Calculations on CoScAsO (P4/nmm) with r²SCAN (remark: the magnetic order is undecided) yield a net spin moment of 0.1 Bohr magnetons per atom. With r2SCAN+U, we obtain for FeNi2O4 (Fd-3m) a largest local moment of 3.74 Bohr magnetons, a saturation magnetisation μ_0M_s of 0.33 T, an abs(P(E_F)) of 100 % and an E(lowest non-FM order) − E(FM) of -121 meV per magnetic atom. With r²SCAN, we obtain for a (001) slab of Nb3Ti2C5 (Immm) a non-dissociative H2O adsorption energy with the r2SCAN functional of -0.64 eV. Calculations on Pt7Tm (Fm-3m) with r²SCAN yield a ΔH_f of -0.6 eV/atom. Calculations on MoZn9Mg17O27 (R3m) with r²SCAN yield a volume of 10 Å³/atom. Calculations on a Sb(Ge) center in argutite (germanium oxide) with a hydrogen-like model (on r2SCAN's band mass) (remark: a hydrogen-like estimate) yield a donor CTL below the CB minimum of 0.02 eV and an ionisation energy of the defect's deepest level with respect to the closer band edge of 0.02 eV. With HSE06, we obtain for YCrO4F (C2/m) a calculated electronic band gap of 3.8 eV. With r²SCAN, we obtain for a (001) slab of SnHo2Te (I4_1/amd) a specific surface energy of 0.6 J m⁻². With PBEsol, we obtain for Cu4O3 (I41/amd) a largest local moment of 0.38 Bohr magnetons, a saturation magnetisation μ_0M_s of 0.00 T, an abs(P(E_F)) of 0.00 % and an E(lowest non-FM order) − E(FM) of -7 meV per magnetic atom. As measured, it has an ordered moment of 0.46 μB (for Cu, on Cu²⁺, the only magnetic site, by neutron diffraction, on a natural single crystal). With r²SCAN, we obtain for Sn7Fe5 (I4mm) a calculated density of 7.88 g/cm³, an E_compound − E_competing phases of 156 meV/atom, an E_coh of 3.69 eV/atom and a total density of states (TDOS) at E_F of 0.51 per eV per atom. Calculations on Sn3RhCa3 (C2/m) with r²SCAN yield a volume of 27 Å³/atom. Calculations on the (01-12) surface of CuGeAsTe (R3m) with r²SCAN yield a specific surface energy of 0.3 J m⁻². With PBEsol, we obtain for Ni4CaB (P6/mmm) a ΔH_f of -0.3 eV/atom. Calculations on Pt5Co (P4/mmm) with r²SCAN (remark: the magnetic order is undecided) yield a largest local moment of 2.27 Bohr magnetons, a saturation magnetisation μ_0M_s of 0.50 T, an abs(P(E_F)) of 33 % and an E(lowest non-FM order) − E(FM) of 8 meV per magnetic atom. With PBEsol, we obtain for Mn5Si3 (P6_3/mcm) a volume of 11 Å³/atom. Experiment gives Mn5Si3 (P63/mcm) a volume of 12.44 Å³/atom (diffraction). Calculations on ZnSiAsP (I2_12_12_1) with r²SCAN yield a shear modulus G of 54 GPa and a Young's modulus (Y) of 133 GPa. Calculations on LiMnSi2O6 (P-1) with r2SCAN+U yield a shear modulus G of 55 GPa and a Young's modulus (Y) of 139 GPa. Calculations on Pt2Gd5Sb (I4/mcm) with r²SCAN yield a ΔH_f of -1.0 eV/atom. With the study of a defect (r2SCAN+rVV10, against HSE06's band edges), we obtain for a Sn(Se) center in Zn2CdSe3 (Cc) a ΔE_f of the defect at midgap under optimal growth conditions for its formation of 2.53 eV. With RPBE, we obtain for a (110) slab of Cu8BaAs4 (I4/m) a DFT-RPBE OH adsorption energy of -0.41 eV, a RPBE ΔE_ads(*Cl) of -1.47 eV and a difference in adsorption energy (Cl minus OH) calculated with the RPBE functional of -1.052 eV. With r²SCAN, we obtain for a (121) slab of Ni4Si (I4/m) (spin-restricted) an E_vac − E_F of 5.1 eV. With r²SCAN, we obtain for Mo2Ni3Si (P63/mmc) (remark: the magnetic order is undecided) a largest local moment of 0.43 Bohr magnetons, a saturation magnetisation μ_0M_s of 0.24 T, an abs(P(E_F)) of 18 % and an E(lowest non-FM order) − E(FM) of 0.0 meV per magnetic atom. Calculations on a (10-14) slab of SrGeB2O6 (R-3) with r²SCAN yield a valence band maximum below the vacuum level of 6.6 eV. Calculations on Fe7Ti (Im-3m) with r²SCAN yield a net spin moment of 1.9 Bohr magnetons per atom. With r²SCAN, we obtain for gamma-Sr2GeSe4 a net spin moment of 0.0 Bohr magnetons per atom. Calculations on alpha-LiFeO2-type lithium indate with HSE06 yield a calculated minimum direct band gap of 4.15 eV, a calculated band gap with SOC of 3.40 eV, a calculated density of 5.84 g/cm³ and an E_compound − E_competing phases of -35 meV/atom. In the lab, LiInO2 (I41/amd) shows an optical gap of 4.0 eV (from a Tauc plot, at an unstated temperature, by diffuse reflectance, on a powder). With r2SCAN+rVV10, we obtain for In5Y3 (Cmcm) a net spin moment of 0.0 Bohr magnetons per atom. With r²SCAN, we obtain for Mo2NbTi2 (I4/mmm) a ΔH_f of -0.1 eV/atom. Calculations on Pd (Fm-3m) with r²SCAN yield a shear modulus G of 58 GPa and a Young's modulus (Y) of 157 GPa. In experiments on it, the shear modulus is 44.1 GPa (polycrystal, 293 K) and the Young's modulus is 123 GPa (fcc). With r2SCAN+D4, we obtain for a (201) slab of GeNbTe6 (C2/m) a specific surface energy of 0.2 J m⁻². Calculations on a (110) slab of SnCo5Fe2 (Pbam) with r²SCAN (remark: perhaps lowered by a distortion) yield a specific surface energy of 1.8 J m⁻². With r2SCAN+U+rVV10, we obtain for Sn3PdO8 (R-3m) a bulk modulus of 90 GPa.